DFT results

In experiments on C (phase not stated), the band gap is 5.33 eV (insulating carbon (diamond)). We ran SCC-DFTB (tight binding) on 4H diamond (carbon) and found that its calculated band gap is 6.79 eV.

In experiments on Ge (Fd-3m), the volume is 22.64 Å³/atom (298 K, diffraction). We ran GGA-PBE on 2H-germanium and found that its V/N is 23.9 Å³/atom.

When Ti4SiPd (space group No. 187) is calculated with PET-OMat-S (machine-learned potential), the V/N is 15.9 Å³/atom.

We ran r²SCAN on ordered In0.5Ga0.5As (space group No. 166) (on the lattice of InGaSb2) and found that its DOS within ~0.2 eV of E_F is 0.702 states/eV per atom and its Fermi-surface average of v_F is 6.531 10⁵ m/s.

We ran GGA-PBEsol on ordered RbSnCl1.5I1.5 (space group No. 47) (at 2 GPa) and found that its V/N is 36.8 Å³/atom.

When CaZnNI (space group No. 160) is calculated with PET-MAD-S 1.6+D3(BJ) (machine-learned potential), the V/N is 19.1 Å³/atom.

When Sb2Se2Te (space group No. 160) (+1.5% biaxial strain in the (0001) plane) is calculated with PBE0 (remark: doubtful: the step to a band edge, which was taken from another method's bands, may not hold here), the calculated band gap is 0.56 eV.

When MgNiO2 (space group No. 166) is calculated with HSE03, the net spin moment is 0.50 μ_B/atom.

When InBAs2 (space group P-4m2) (+3% biaxial strain in the (001) plane) is calculated with GGA-PBE, the relative change in the (001) interplanar spacing is -2.157 %.

When Ca2FeO3F (space group No. 129) is calculated with PBE+U, the V/N is 13.0 Å³/atom.

We ran PET-OMat-S (machine-learned potential) on WCo3 (space group No. 221) (remark: without LO-TO splitting) and found that its top zone-centre optical mode is 252 cm⁻¹.

When BiSbSe3 (space group No. 12) is calculated with r²SCAN+D3(BJ) (remark: doubtful: the gap is so narrow that the bands may be inverted), the orientationally averaged effective hole mass (harmonic average) is 0.286 m_e.

We ran BLYP on ordered Ta0.75Nb0.25C (space group No. 139) and found that its DOS within ~0.2 eV of E_F is 0.324 states/eV per atom.

We ran WC on NiAg (space group No. 187) and found that its calculated band gap is 0.00 eV.

In the lab, BiScO3 (C2) at ambient pressure shows a volume of 13.73 Å³/atom (diffraction). We ran GGA-PBEsol on bismuth scandate (space group No. 99) (at 12 GPa) and found that its V/N is 12.7 Å³/atom.

We ran LDA on TaTi3Si4 (space group No. 47) (+1.6% uniaxial strain along [100]) and found that its DOS within ~0.2 eV of E_F is 0.584 states/eV per atom, its strain energy E_s is 1.774 meV per atom and its uniaxial stress (tension positive) is 2.432 GPa.

When Al2NP (space group P3m1) (at 3 GPa) is calculated with LDA, the calculated band gap is 0.00 eV.

When YGa3Te4 (space group No. 97) is calculated with r²SCAN, the a is 7.906 angstrom, the length of lattice vector c is 6.914 angstrom, the ρ is 6.214 g/cm³ and the mean nearest-neighbor separation is 2.897 angstrom.

We ran PET-MAD-S 1.6 (machine-learned potential) on PbGe7 (space group No. 25) and found that its bulk modulus B is 54 GPa.

We ran PBE+U on SrCaTi2O6 (space group Imm2) and found that its V/N is 12.1 Å³/atom.

Measurements on Cd0.5Zn0.5Se (alloy, F-43m) find a band gap of 2.1 eV (experimental value quoted from Adachi's 2009 compilation). When ordered Cd0.5Zn0.5Se (space group No. 156) is calculated with HSE, the calculated band gap is 1.48 eV.

We ran GGA-PBEsol on hafnium germanate (space group No. 113) and found that its ε(0) is 24.2.

We ran LDA on 4H-silicon carbide (+4.5% biaxial strain in the (0001) plane) and found that its strain energy E_s is 72.08 meV per atom and its average in-plane stress (tensile positive) is 23.29 GPa.

When tungsten trisulfide (space group No. 221) is calculated with rVV10, the V/N is 26.1 Å³/atom.